Simulation summary

Within HSE06 hybrid DFT, the (11-20) surface of LiAuH2 (space group R-3m) (4.7 Å film) is found to have a distance between the film's outermost nuclei of 3.348 Å and a shortest distance between two atoms of 1.641 Å.
A gold substitutional on copper in CuRh3Y2 (space group R-3m) (12.5% Au) was studied in DFT (PBEsol), where its density of states within about 0.4 eV of the Fermi level equals 0.744 states/eV per atom.
Within DFT (PBEsol), CaO3 (space group Aea2) is found to have a volume of 12.0 Å³ per atom.
Within r2SCAN meta-GGA, substitutional indium in hcp elemental silver (1 in 36) (remark: doubtful: it includes the strain energy of another functional's geometry) is found to have a substitution energy of -0.48 eV.
Within DFT (PBEsol), an indium substitutional on antimony (8-fold site) in TiCe3Sb5 (space group P63/mcm) (1 in 20) is found to have a lattice constant a of 9.177 Å, a lattice constant c of 6.141 Å, a mean distance from the doped site to its 8 nearest neighbours of 3.227 Å and a change in volume per atom of -0.276 %.
Within DFT (PBEsol), an aluminum substitutional on indium (site 2 of 2) in In3AuTi4 (space group P4/mmm) (1 in 12) is found to have a density of states within about 0.4 eV of the Fermi level of 0.938 states/eV per atom.
Within MACE-MPA-0 (machine-learned potential), AlBa2 (space group P-62m) is found to have a bulk modulus of 18 GPa.
Within r2SCAN meta-GGA, a neutral palladium-site vacancy in MoPdP2 (space group P63/mmc) (32-atom cell) is found to have a density of states within about 0.4 eV of the Fermi level of 0.342 states/eV per atom.
Within MS2, Ga2InAlPSb3 (space group Pm) (remark: doubtful: it includes the strain energy of another functional's geometry) is found to have an energy of mixing from In2Ga2PSb3 and Al2Ga2PSb3 in the Amm2 structure of 5.735 meV/atom.
Within rMGGAC, an ultrathin sheet of h-boron nitride (space group P63/mmc) (1 layer) is found to have a computed smallest direct gap of 5.905 eV. Experiment gives BN (hexagonal (h-BN), P63/mmc) a smallest direct gap of 6.45 eV (film, doped, 300 K, photocurrent excitation spectroscopy).
Within r²SCAN+SOC, a neutral tin antisite on the indium site in SnInZr2 (space group P4/mmm) (32-atom cell) is found to have a density of states within about 0.4 eV of the Fermi level of 0.499 states/eV per atom.
Within optB88-vdW, Pt3Co (11-20) (space group R-3m) (4.1 Å film) is found to have a magnetic moment of 0.91 μB per atom.
copper germanium sulfide (1 1 0) (space group Cmc21) (11.1 Å film) was studied in HISS, where its electron affinity equals 3.84 eV.
TiSi6C7 (space group Imm2) was studied in PET-MAD-S 1.6 (machine-learned potential), where its bulk modulus equals 206 GPa.
Sn2Ir (3 1 1) (space group Fm-3m) (7.7 Å film) was studied in PET-OMat-S (machine-learned potential), where its surface energy equals 0.97 J/m².
Al4NP3 (space group Amm2) was studied in DFT (PBEsol), where its computed gap between filled and empty levels equals 0.000 eV.
Within DFT (PBEsol), a (100) thin film of CuNiLaSi2 (about 8 Å thick (on the ordered crystal's own axes), with Zn for the outermost Cu) is found to have a work function of 4.00 eV.
An arsenic substitutional on tellurium in CdCu2GeSe2Te2 (space group Fmm2) (1 in 8) was studied in HSE06 hybrid DFT, where its density of states within about 0.4 eV of the Fermi level equals 0.178 states/eV per atom.
Within DFT (PBEsol), CuHgInTe3 (space group Cm) is found to have a lowest optical phonon at the zone centre (negative if imaginary) of 29.29 cm⁻¹.
Bi substituting for Ti in Ti2GaC MAX phase (space group P63/mmc) (1 in 16) was studied in r2SCAN meta-GGA, where its lattice constant a equals 3.091 Å, its lattice constant c equals 13.57 Å, its mean distance from the doped site to its 3 nearest neighbours equals 2.605 Å and its change in volume per atom equals 3.111 %.
Within DFT-LDA, TiZrAs2 (11-20) (space group P63mc) (9.2 Å film) is found to have a computed band gap of 0.00 eV.
Pt2Mg5Ba (0 1 0) (space group Immm) (4.1 Å film) was studied in vdW-DF-C09 (remark: doubtful), where its density of states within about 0.2 eV of the Fermi level equals 0.379 states/eV per atom.
Within DFT (PBEsol), BiCuSr (11-20) (space group P63/mmc) (4.6 Å film) is found to have an electron affinity of 2.96 eV.
Within r2SCAN meta-GGA, Cr substituting for V in Ti2VO6 (space group C222) (1 in 4) is found to have a lattice constant a of 5.650 Å, a lattice constant b of 9.807 Å, a lattice constant c of 6.245 Å, a mean distance from the doped site to its 4 nearest neighbours of 1.746 Å and a change in volume per atom of -0.584 %.
Within DFT (PBEsol), a gold substitutional on palladium in Ga2Pd2MgCa (space group P-3m1) (1 in 12) is found to have a density of states within about 0.4 eV of the Fermi level of 0.412 states/eV per atom.
Within HSE12s, CaBa5 (10-10) (space group P-62m) (12.8 Å film) (remark: doubtful: the cells may differ in a second way, such as a distortion that only some of them made, so their differences needn't come from the stated change) is found to have a work function of 2.31 eV.
In2CuAuTe4 (space group I-4) was studied in HSE06 hybrid DFT, where its formation energy equals -0.38 eV per atom.
Within PBEsol+DMFT, Ir6RuCr (space group P4/mmm) is found to have a largest lasting moment of a d shell in the paramagnet of 1.062 μB and a largest instantaneous moment of a d shell of 2.314 μB.
Within PBEsol+SOC, a neutral chlorine-site vacancy in NaICl2 (space group R-3m) (28-atom cell) (remark: doubtful) is found to have a net spin moment of the cell of 0.425 μB and a largest spin moment on one atom of 0.050 μB.
Within DFT (PBEsol), CdMg5Hg2Te8 (space group Pm) is found to have a density of 5.085 g/cm³, a mean distance to the nearest neighbour of 2.794 Å, a lattice constant a of 7.925 Å, a lattice constant b of 4.589 Å, a lattice constant c of 15.11 Å and a β of the conventional cell of 100.2 °.
Within rVV10, an ultrathin sheet of NbSe2IBr (space group P-1) (4 layers) is found to have an ionization energy of 5.19 eV.
A neutral magnesium-site vacancy in Pd6MoMg (space group P4/mmm) (32-atom cell) was studied in r²SCAN+SOC, where its density of states within about 0.4 eV of the Fermi level equals 0.645 states/eV per atom.